Calculated properties

With RPBE, we obtain for Cu<sub>3</sub>Si in P-6m2 a calculated E<sub>g</sub> of 0.0 eV.
With PET-OMAD-S (machine-learned potential), we obtain for ordered Lu<sub>2</sub>CTe<sub>0.5</sub>Se<sub>0.5</sub> in R3m a cell volume per atom of 24 Å³/atom.
With SevenNet-0 (machine-learned potential), we obtain for AgCrSeTe in R3m (+1.5% biaxial strain in the (0001) plane) a strain energy E<sub>s</sub> of 2.600 meV per atom and a mean in-plane stress σ<sub>∥</sub> (positive = tensile) of 1.142 GPa.
Experimentally, unstrained GeTe (rhombohedral ferroelectric, R3m) has a highest zone-centre phonon of 127 cm⁻¹ (Raman scattering). Calculations on α-GeTe in R3m (-1.5% biaxial strain in the (0001) plane) with DFT-PBEsol (remark: without LO-TO splitting) yield a highest optical phonon frequency at Γ of 128 cm^-1.
Calculations on AgTlVO<sub>4</sub> in Pnma with PBE+U yield a formation energy of -1.5 eV/atom.
With DFT-PBE, we obtain for ordered Hf<sub>0.5</sub>Zr<sub>0.5</sub>Mo<sub>2</sub> in F-43m (at 5 GPa) a cell volume per atom of 18 Å³/atom.
As measured, unstrained SrTiO3 (Pm-3m) has a band gap of 3.2 eV (298 K). Calculations on SrTiO3 in P4mm (on the lattice of BaTiO3) with GW (G0W0@PBE) yield a calculated E<sub>g</sub> of 3.5 eV.
With PBE+D3(BJ), we obtain for cubic Li<sub>3</sub>Bi (-2.25% uniaxial strain along [111], other dimensions held) (remark: doubtful: the gap is so narrow that the bands may be inverted) a m<sub>e</sub>* of 0.35 mₑ.